Simulation summary

We ran GGA-PBEsol on BaYPt2P2 (11-20) in P-3m1 (8.2 Å film) (remark: doubtful) and found that its near-Fermi-level density of states (DOS, window half-width ≈ 0.2 eV) is 0.695 states/eV per atom. We ran GGA-PBEsol on tetragonal PTO and found that its volume per atom is 13 Å³ per atom. Experiment gives it a volume of 12.63 Å³/atom (diffraction). When a Ti_Nb (q = 0) center in Ti2NbAl3 in Cmmm (36-atom cell) is calculated with r²SCAN, the average displacement of first-nearest-neighbor atoms away from the defect site is -0.006 Å and the maximum atomic displacement in the host lattice is 0.012 Å. When a v_F (q = 0) center in Rb2CaZnF6 in Fm-3m (40-atom cell) is calculated with LDA (remark: doubtful: the run may have ended in a false, metastable or unconverged electronic or spin state), the total spin magnetic moment of the cell is 0.000 μ_B and the largest local magnetic moment (spin contribution) is 0.000 μ_B. When Cu2ZnSiS3Te (010) in Cm (11.3 Å film) is calculated with TM, the E_vac − E_CBM is 3.9 eV. We ran r²SCAN on a Zr_Hf center (site 3 of 3) in Hf5In in P4/mmm (1 in 20) and found that its near-Fermi-level density of states (DOS, window half-width ≈ 0.4 eV) is 0.997 states/eV per atom. We ran rev-vdW-DF2 on Hf2TaNi (110) in P4/mmm (13.2 Å film) (remark: doubtful: it includes the strain energy of another functional's geometry) and found that its surface energy per unit area is 2.1 J m⁻². When a thin film exposing the (010) face of Ti4In (about 8 Å thick ({001} on the underlying tetragonal axes), with Tl for the outermost In) is calculated with HSE06 (remark: doubtful), the workfunction is 4.0 eV. When Cu2PSe4 in I-42m is calculated with GGA-PBEsol (remark: without LO-TO splitting), the highest Γ-point phonon frequency is 379 cm^-1. We ran HSE06 on the (11-20) facet of NaO (sodium peroxide) in P6_3/mmc (3.7 Å film) and found that its computed smallest valence-to-conduction band gap at the same k-point is 2.413 eV. When a v_Fe (q = 0) center (site 6 of 6) in Fe6CoPtNi4 in Cm (36-atom cell) is calculated with GGA-PBEsol, the near-Fermi-level density of states (DOS, window half-width ≈ 0.4 eV) is 0.999 states/eV per atom, the spin polarisation near the Fermi level is -30.47 %, the total spin magnetic moment of the cell is 57.3 μ_B and the largest local magnetic moment (spin contribution) is 2.798 μ_B. When SnGeSe2S2 in P1 is calculated with r²SCAN+D3(BJ) (remark: doubtful), the conduction-band effective mass is 0.68 m_e. When Ca2AgAl7 in P-4m2 is calculated with GGA-PBEsol, the near-Fermi-level density of states (DOS, window half-width ≈ 0.4 eV) is 0.269 states/eV per atom. We ran r²SCAN on BaGeOsO6 (11-20) in P312 (10.3 Å film) and found that its surface energy per unit area is 0.5 J m⁻². We ran r²SCAN on Ta8CuN9 in R3m (middle pair) and found that its unit-cell edge length a is 9.006 Å, its c-axis length is 17.32 Å and its d_min(Cu–Cu) is 5.200 Å. When a v_Zn (q = 0) center (site 3 of 3) in Sr4PdZn3 in Pmm2 (32-atom cell) is calculated with GGA-PBEsol, the near-Fermi-level density of states (DOS, window half-width ≈ 0.4 eV) is 0.696 states/eV per atom. When Al-site vanadium in B20 PtAl (1 in 32) is calculated with MS-PBEl (remark: doubtful: it includes the strain energy of another functional's geometry), the substitutional energy is 1.7 eV. When a Fe_Cu center in Mg2Cu3Ge in P6_3/mmc (1 in 18) is calculated with r²SCAN, the near-Fermi-level density of states (DOS, window half-width ≈ 0.4 eV) is 0.226 states/eV per atom, the spin polarisation near the Fermi level is -10.71 %, the total spin magnetic moment of the cell is 2.661 μ_B and the largest local magnetic moment (spin contribution) is 2.681 μ_B. When a v_Sb (q = 0) center in Ni3Sb in Pm-3n (32-atom cell) is calculated with r²SCAN, the average displacement of first-nearest-neighbor atoms away from the defect site is -0.217 Å and the maximum atomic displacement in the host lattice is 0.229 Å. When Se substituting for Ge in orthorhombic CuGeO3 in Pmma (12.5% Se) is calculated with rVV10 (remark: not the ground state), the total spin magnetic moment of the cell is 7.96 μ_B and the largest local magnetic moment (spin contribution) is 0.645 μ_B. We ran PET-OMat-S (machine-learned potential) on a neutral Pd-on-Ir antisite (4-fold site) in Y2Ir3PdGa4 in P-4m2 (30-atom cell, from the pure elements) and found that its defect formation enthalpy ΔHf is -0.3 eV. When Ta3Cu2Al3 (11-20) in P3m1 (10.9 Å film) is calculated with r²SCAN+SOC, the workfunction is 4.4 eV. When Ta2TiSiC4 (11-20) in P3m1 (6.5 Å film) is calculated with HISS, the computed Eg is 0.0 eV. We ran HSE06 on Sr8Ag in I4/mmm (remark: doubtful: it includes the strain energy of another functional's geometry) and found that its heat of formation is 0.0 eV atom⁻¹.